LaVO3 (lanthanum vanadite) (Pnma, no. 62)
functional: r2SCAN+U
remark: without LO-TO splitting
top optical phonon: 676 cm⁻¹

orthorhombic barium metaniobate (C222_1, no. 20)
functional: r2SCANh
remark: without LO-TO splitting
top optical phonon: 921 cm⁻¹

LuAsO4 (I41/amd)
functional: DFT (r2SCAN)
remark: without LO-TO splitting
top optical phonon: 890 cm⁻¹
observed: highest zone-centre phonon = 905 cm⁻¹ (polarised Raman)

Ca2PdH4 (Pnma, no. 62)
functional: HSEsol
remark: without LO-TO splitting
top optical phonon: 1633 cm⁻¹

Zn2GeS4 (I-4)
functional: HSEsol
remark: without LO-TO splitting
top optical phonon: 409 cm⁻¹

LaBiF6 (Amm2, no. 38)
functional: DFT (r2SCAN)
remark: without LO-TO splitting
top optical phonon: 438 cm⁻¹

Ba2ZnTeO6 (Fm-3m, no. 225)
functional: r2SCANh
remark: without LO-TO splitting
top optical phonon: 723 cm⁻¹

Ba3NiO4 (Pbam)
functional: DFT (r2SCAN)
remark: without LO-TO splitting
top optical phonon: 541 cm⁻¹

Ba3Mo2O7 (I4/mmm, no. 139)
functional: r2SCAN+U
remark: without LO-TO splitting
top optical phonon: 622 cm⁻¹

Mg2CdS3 (Cmc2_1, no. 36)
functional: DFT (r2SCAN)
remark: without LO-TO splitting
top optical phonon: 348 cm⁻¹

MgCdZn2S4 (Pc, no. 7)
functional: r2SCANh
remark: without LO-TO splitting
top optical phonon: 357 cm⁻¹

Bi2CoMnO6 (C2/c, no. 15)
functional: r2SCAN+U
remark: without LO-TO splitting
top optical phonon: 626 cm⁻¹